{"formula": "Co1 Mn3 Si1", "sg": "P213", "xc": "DFT-PBE", "maximum local magnetic moment [μB]": 2.28, "μ_0M_s [T]": 0.00, "magnitude of the spin polarization at the Fermi level [%]": 0.0, "FM stabilisation energy against the most favourable competing order [meV per magnetic atom]": -67}
{"formula": "Co3ReO6", "sg": "P-1", "xc": "r²SCAN+U", "maximum local magnetic moment [μB]": 2.58, "μ_0M_s [T]": 0.00, "FM stabilisation energy against the most favourable competing order [meV per magnetic atom]": -1}
{"formula": "Ge4 Mn1 Ru3 Sr2", "sg": "C2", "xc": "DFT-PBE", "maximum local magnetic moment [μB]": 2.57, "μ_0M_s [T]": 0.00, "magnitude of the spin polarization at the Fermi level [%]": 0.0, "FM stabilisation energy against the most favourable competing order [meV per magnetic atom]": -45}
{"formula": "Fe1 Mo1 O7 V1", "sg": "R3", "xc": "PBE+U", "maximum local magnetic moment [μB]": 3.90, "μ_0M_s [T]": 0.00, "FM stabilisation energy against the most favourable competing order [meV per magnetic atom]": -6, "measured": "Fe1 Mo1 O7 V1 (P-1): ordered moment 4 μB (for Fe, at 4 K, by neutron diffraction)"}
{"formula": "Ba2 Mn4 O11 Y2", "sg": "Cmmm", "xc": "r²SCAN+U", "maximum local magnetic moment [μB]": 3.25, "μ_0M_s [T]": 0.00, "FM stabilisation energy against the most favourable competing order [meV per magnetic atom]": -15}
{"formula": "Br6 Mn1 Tc1", "sg": "R3", "xc": "DFT (r2SCAN)", "remark": "the magnetic order is undecided", "maximum local magnetic moment [μB]": 4.44, "μ_0M_s [T]": 0.10, "FM stabilisation energy against the most favourable competing order [meV per magnetic atom]": -25}
{"formula": "LuCoO3 (lutetium cobaltite)", "sg": "P-3m1", "xc": "r²SCAN+U", "remark": "the magnetic order is undecided", "maximum local magnetic moment [μB]": 1.90, "μ_0M_s [T]": 0.00, "magnitude of the spin polarization at the Fermi level [%]": 0.0, "FM stabilisation energy against the most favourable competing order [meV per magnetic atom]": -1}
{"formula": "Nb2Mn3Fe", "sg": "P63/mmc", "xc": "DFT (r2SCAN)", "maximum local magnetic moment [μB]": 2.44, "μ_0M_s [T]": 0.00, "magnitude of the spin polarization at the Fermi level [%]": 0.0, "FM stabilisation energy against the most favourable competing order [meV per magnetic atom]": -78.8}
{"formula": "Gd1 Mg1 Ni1 Sn1", "sg": "F-43m", "xc": "DFT-PBE", "maximum local magnetic moment [μB]": 6.96, "μ_0M_s [T]": 0.00, "magnitude of the spin polarization at the Fermi level [%]": 0.0, "FM stabilisation energy against the most favourable competing order [meV per magnetic atom]": -10}
{"formula": "Au2 Np1 Si2", "sg": "I4/mmm", "xc": "DFT (r2SCAN)", "maximum local magnetic moment [μB]": 3.84, "magnitude of the spin polarization at the Fermi level [%]": 0.0}
{"formula": "MgV3O6", "sg": "P1", "xc": "r²SCAN+U", "maximum local magnetic moment [μB]": 1.48, "μ_0M_s [T]": 0.58}
{"formula": "Gd6GaSn", "sg": "Fm-3m", "xc": "DFT (r2SCAN)", "maximum local magnetic moment [μB]": 7.59, "μ_0M_s [T]": 2.45, "magnitude of the spin polarization at the Fermi level [%]": 35, "FM stabilisation energy against the most favourable competing order [meV per magnetic atom]": 65}